{"compound": "Ga1 Hg2 Se4 Tl1", "space_group": "#23", "method": "an optimally tuned hybrid (PBE-based)", "tuned share of exact exchange at short range [%]": 28.1, "spread of the Wannier function that it's tuned on [Å²]": 2.87}
{"compound": "Ba1 Cu1 F4", "space_group": "#148", "method": "DFT (r2SCAN)", "volume [Å³/atom]": 15.9, "lab value": "Ba1 Cu1 F4 (Cmc21): volume 14.46 Å³/atom (diffraction)"}
{"compound": "Na1 O2 Rh1", "space_group": "#227", "system": "start: r²SCAN", "method": "GW (G0W0@r²SCAN)", "theoretical band gap [eV]": 3.03, "lab value": "Na1 O2 Rh1 (R-3m): band gap 1.8 eV (298 K, UV-vis diffuse reflectance)"}
{"compound": "F4 Si1", "space_group": "#217", "system": "scheme: MBD, parts: molecules", "method": "PBE+MBD", "volume in PBE+MBD [Å³ per atom]": 16.59, "lattice energy in PBE+MBD [kJ/mol]": 29.4, "lab value": "volume 15.83 Å³/atom (diffraction)"}
{"compound": "KBaLaTiO5", "space_group": "P4/nmm", "method": "DFT (r2SCAN)", "theoretical band gap [eV]": 4.06}
{"compound": "Ba2CdZnO2S2", "space_group": "I-4m2", "method": "DFT (r2SCAN)", "energy of formation [eV/atom]": -1.90}
{"compound": "O1 Ti3", "space_group": "#71", "method": "DFT (r2SCAN)", "energy of formation [eV/atom]": -1.44}
{"compound": "K1 Ni2 P2", "space_group": "#139", "system": "compare: structure", "method": "DFT-PBEsol", "volume in PBEsol [Å³ per atom]": 17.86, "formation energy in PBEsol [eV per atom]": -0.522}
{"compound": "Cr1 Li1 O4 Tc1", "space_group": "#36", "system": "transition: Néel", "method": "r²SCAN+U fit to orders, Monte Carlo", "Néel temperature by the fit to orders [K]": 80}
{"compound": "Al1 B6", "space_group": "#221", "method": "DFT-PBE", "theoretical band gap [eV]": 0.00}
{"compound": "zircon-type LaPO4", "method": "G0W0@r²SCAN", "theoretical excess of the least direct gap over the band gap by G0W0, before the exciton [eV]": 0.00}
{"compound": "Bi1 Cs1 O2", "space_group": "#15", "method": "DFT (r2SCAN)", "density [g/cm³]": 6.31, "cohesive energy [eV/atom]": 3.62}